{"formula": "rhombohedral TlHg₂UI₆", "sg": "#148", "xc": "r²SCAN+U", "volume [Å³/atom]": 45.0}
{"formula": "tetragonal Sc₂Pd₂Au", "sg": "#127", "xc": "DFT-r2SCAN", "volume [Å³/atom]": 18.1}
{"formula": "Pd8Pt2Bi", "sg": "C2/m", "xc": "DFT-r2SCAN", "volume [Å³/atom]": 15.7}
{"formula": "orthorhombic LaZn", "sg": "#51", "xc": "DFT-r2SCAN", "volume [Å³/atom]": 26.0, "experiment": "LaZn (Pm-3m): volume 26.37 Å³/atom (diffraction)"}
{"formula": "monoclinic MgTi₄Se₈", "sg": "#12", "xc": "DFT-r2SCAN", "volume [Å³/atom]": 22.2}
{"formula": "tetragonal LaNbMnGe₂", "sg": "#119", "xc": "DFT-r2SCAN", "volume [Å³/atom]": 20.5}
{"formula": "orthorhombic MnRhAs₂", "sg": "#31", "xc": "DFT-r2SCAN", "volume [Å³/atom]": 16.2}
{"formula": "cubic LiPuRuRh", "sg": "#216", "xc": "DFT-r2SCAN", "volume [Å³/atom]": 15.7}
{"formula": "alpha-mercury(II) chromate", "xc": "DFT-r2SCAN", "volume [Å³/atom]": 14.4}
{"formula": "orthorhombic NaW₂O₂Br₆", "sg": "#44", "xc": "r²SCAN+U+rVV10", "volume [Å³/atom]": 24.3}
{"formula": "tetragonal Cs₂KPb₂Cl₇", "sg": "#139", "xc": "r²SCAN+rVV10", "volume [Å³/atom]": 36.4}
{"formula": "La4Pt3Zn", "sg": "Pmm2", "xc": "DFT-r2SCAN", "volume [Å³/atom]": 25.9}
{"formula": "hexagonal ordered Rb₀.₅Na₀.₅Hg₂", "sg": "#191", "xc": "DFT-r2SCAN", "volume [Å³/atom]": 30.6}
{"formula": "C12H12Br2CdN2", "sg": "C2/c", "xc": "r²SCAN+rVV10", "volume [Å³/atom]": 11.1}
{"formula": "monoclinic LiAc₂RhO₆", "sg": "#12", "xc": "DFT-r2SCAN", "volume [Å³/atom]": 12.5}
{"formula": "monoclinic Ba₆Ge₂O", "sg": "#14", "xc": "DFT-r2SCAN", "volume [Å³/atom]": 37.9}